Simulation summary

## VSiO3 [C2/c]
r2SCAN meta-GGA results
crystal elongation from the Wulff construction: 1.34
flatness of the crystal's equilibrium form: 1.06
area fraction of the dominant facet family in the Wulff shape: 33 %
mean surface energy of the equilibrium morphology: 1.36 J m⁻²
formation energy ΔE_f for a 5 nm crystallite: -2.587 eV/atom

## defect chalcopyrite HgGa2Se4
a fit to the RPA's screening (on r²SCAN's bands) results
screening wavenumber: 1.20 Å⁻¹

## CuGe2As3 (101) [Cc]
r2SCAN meta-GGA results
H2 adsorption energy ΔE_ads in the molecular state from r2SCAN: -0.13 eV

## Mg4ZnSe5 [P3m1]
HSE06 hybrid DFT results
calculated E_g^dir: 2.96 eV

## Co5Ga6 (100) [Immm], non-spin-polarized
DFT (PBEsol) results
vacuum work function: 4.85 eV

## HfZn2Al (113) [P4/mmm]
r2SCAN meta-GGA results
E_surf: 1.96 J m⁻²

## HoRh4Si2 (411) [Pnma]
r2SCAN meta-GGA results
E_surf: 1.93 J m⁻²

## SmFe2Co2B [Cmm2]
r2SCAN meta-GGA results
remark: 4f moments left out
max. atomic moment: 2.90 Bohr magnetons
μ_0M: 0.00 T
spin polarization ratio at the Fermi energy (absolute value): 0.00 %
lowest energy among non-FM spin configurations, referenced to FM: -15 meV per magnetic atom
experiment: SmFe2Co2B (CeCo4B type, P6/mmm): saturation magnetisation = 0.891 T (4.2 K)

## PrMnCoGe2 [I-4m2]
r2SCAN meta-GGA results
E_form: -0.57 eV/atom

## Ba2Ti3Nb4O18 [P2_1/c]
an optimally tuned hybrid (PBE-based, with a spin-orbit correction) results
calculated difference between the minimum direct gap and the fundamental gap with the optimally tuned hybrid functional: 0.09 eV

## Cs16CaHg7I8Br24 [Cm]
HSEsol results
calculated E_gap: 3.63 eV

## Ni3RhSi4 [P2_1/m]
r2SCAN meta-GGA results
mean atomic volume: 12.4 Å3/atom

## La6Ir3Ag [Cm]
r2SCAN meta-GGA results
magnetization M: 0.00 μB per atom

## CaY2S4 [Pnma]
r2SCAN meta-GGA results
mean atomic volume: 23.7 Å3/atom

## BaCu3Si2 [C2/m]
r2SCAN meta-GGA results
calculated E_gap: 0.00 eV

## Ti6C2N [C2/m]
r2SCAN meta-GGA results
magnetization M: 0.05 μB per atom

## K2Cu2ZrS4 [C2/m]
r²SCANh results
mean atomic volume: 20.7 Å3/atom

## FePd7 (111) [Fm-3m], slab: large
r2SCAN meta-GGA results
r²SCAN adsorption energy of H: -0.62 eV
*CO adsorption energy ΔE from r2SCAN: -1.923 eV
difference in adsorption energy (H minus CO) at the r2SCAN level: 1.30 eV

## CaSn3 [Pm-3m]
r2SCAN meta-GGA results
mean atomic volume: 26.6 Å3/atom
experiment: volume = 26.49 Å³/atom (diffraction)

## Ba2CuHgO4 [P4/mmm]
r2SCAN meta-GGA results
ρ: 6.87 g/cm3
energy above the convex hull of competing phases: -6 meV per atom
atomization energy per atom: 4.30 eV/atom

## AuS2Br (010) [C222_1]
r²SCAN+rVV10 results
valence band maximum below the vacuum level: 6.29 eV

## HgIn2SiAs4 [I-42m]
HSE06+D3 results
E_form: -0.16 eV/atom

## Cd2Zn2TeSe3 [C2]
HSE06 hybrid DFT results
calculated E_gap: 1.78 eV

## Sc3Bi2Te [Cmcm]
r²SCAN+rVV10 results
E_form: -1.05 eV/atom